DFT results

yttrium zirconium nitride YZr4N4 (C2/m), (31-2)-oriented surface / the study of adsorption in HSE06+D4 (starting from r2SCAN's structures) / ΔE_O* (HSE06+D4) -2.914 eV
Y16Si31P (Fmm2) / DFT (PBEsol) / formation energy per atom -0.63 eV atom⁻¹
PrSiS3 (P2_1/c) / hybrid DFT (HSE06) (remark: 4f levels left out) / calculated minimum direct energy gap 3.26 eV / calculated Eg^SOC 3.05 eV
Y15FeO16(O2)8 (Cm) / DFT (r2SCAN) (remark: the magnetic order is undecided) / largest atom-resolved magnetic moment 3.86 μB / volume magnetization μ0M 0.10 T / energy by which FM order is favored over the best competing order 0.0 meV per magnetic atom
Nb2Te2S (P2_1/m) / DFT (r2SCAN) / V/N 27.0 A^3/atom
Cu3AsS4 (Pmn21) / hybrid DFT (HSE06) / calculated band gap Eg 0.97 eV; vs lab value: band gap 1.24 eV
β-dialuminium titanium pentaoxide (Cmcm), ion: H, by: interstitial, directions: 3 / a learned potential (on structures that it relaxed and DFT didn't) / 3D migration barrier of interstitial H (machine-learning potential) 1.767 eV
DyCuAl3 (I4mm) / DFT (r2SCAN) / formation energy per atom -0.49 eV atom⁻¹